Calculated properties

monoclinic PrSc3(BO3)4; r²SCAN; average volume per atom 11.1 Å³/atom [measured: volume = 11.00 Å³/atom (diffraction)]
monoclinic Fr3K2H5 (C2/m); r2SCAN+rVV10; average volume per atom 28.4 Å³/atom